Crystal, Symmetry, System, experiment, Functional, Calculated Eg^dir [eV]
ordered SnS0.5Se0.5, -, sheet, -, HSE06@PBE, 1.672
BeAl2O4, "Pnma, no. 62", -, band gap = 9.0 eV (approximate value), HSE, 7.956
C5Si, "P3m1, no. 156", -, -, non-SCC DFTB+LJ (tight binding), 4.841
cubic Rb3Bi, -, -, -, HSEsol, 0.604
LaScAlBiO6, "Pm, no. 6", lattice fixed to that of LaScTiBiO6, -, optB86b-vdW, 2.077
HfSSe, "P3m1, no. 156", "under uniaxial strain of +4.5% in the [0001] direction, other dimensions fixed", -, GW (G0W0@PBE), 2.462
BiSeBr, Pnma, -, "BiSeBr (Pnma): smallest direct gap = 1.54 eV (film, room-temperature photoluminescence peak)", rVV10, 1.441
BaAl2HfO6, "Imm2, no. 44", lattice fixed to that of SrAl2HfO6, -, GGA-PBE, 3.928